crystal & space group & case & theory & remark & mean atomic volume [Å^3/atom] & expt. \\
\hline
tetragonal Al$_{5}$Pd$_{2}$Pt & I4/mmm, No. 139 & - & HISS & - & 14.4 & - \\
hexagonal diiron silicide & P$\bar{6}$2m, No. 189 & - & PBEsol & - & 11.2 & - \\
orthorhombic ordered Ba$_{0.25}$Ca$_{0.75}$S & Cmmm, No. 65 & - & MACE-MPA-0 (machine-learned potential) & - & 26.1 & - \\
cubic Co$_{3}$Si & Fm$\bar{3}$m, No. 225 & - & r²SCAN & - & 10.6 & - \\
Sb2S2Se & R-3m & - & r2SCAN+D3(BJ) & - & 25.1 & - \\
Bi3O4I & P4/mmm & - & LAK & - & 20.2 & - \\
Zr4MoGe3 & I4/mcm & - & PBEsol & - & 18.0 & - \\
monoclinic Au$_{4}$Hf$_{2}$Pd$_{3}$ & C2/m, No. 12 & [010] axis strained uniaxially by +0.8% & r²SCAN & - & 16.9 & - \\
WAu3Ni & C2/c & - & PBEsol & - & 15.4 & - \\
monoclinic RhSSn & P2$_{1}$/c, No. 14 & - & LDA & - & 17.9 & - \\
tetragonal lanthanum antimonide & P4/mmm, No. 123 & - & SCAN & - & 30.0 & LaSb (Fm-3m): volume 34.35 Å³/atom (diffraction) \\
cubic AlO$_{6}$RuSr$_{2}$ & Fm$\bar{3}$m, No. 225 & - & r²SCAN & not the ground state & 11.4 & - \\
TlMnOSe & P4/nmm & - & PET-OMat-S (machine-learned potential) & - & 23.5 & - \\
tetragonal Co$_{2}$Si$_{2}$Zr & I4/mmm, No. 139 & [100] axis strained uniaxially by -1% & PBEsol & - & 13.1 & - \\
TaTi3P4 & C2 & at 16 GPa & r²SCAN & - & 14.3 & - \\
Sc2HfN3 & P-3m1 & - & r²SCAN & - & 11.5 & - \\